SnRb2O2(100) slab in No. 19, film thickness 5.9 Å by DFT (PBE) → computed electronic band gap 1.9 eV
SiSn in No. 216 by HSE06@PBE → computed electronic band gap 1.0 eV
TaHfSe4, atomically thin sheet by DFT (PBEsol) → computed electronic band gap 0.0 eV
BiSb3Se2Te4 in No. 6, atomically thin sheet, 1 monolayer by rev-vdW-DF2 → computed electronic band gap 0.9 eV
Mo in Im-3m, (111) surface, 4.5 Å film by DFT (PBE) → computed electronic band gap 0.0 eV [observed: bulk Mo (Im-3m): band gap = 0 eV (a metal, no gap)]
chalcopyrite zinc tin phosphide(110) slab in No. 122, film thickness 4.0 Å by DFT (PBE) → computed electronic band gap 1.2 eV [observed: bulk ZnSnP2 (I-42d): band gap = 1.66 eV]
Al2GeSiO7(010) slab in No. 8, film thickness 7.8 Å by DFT (PBEsol) → computed electronic band gap 2.9 eV
4H-zinc sulphide by HSEsol → computed electronic band gap 3.2 eV [observed: band gap = 3.85 eV (4H)]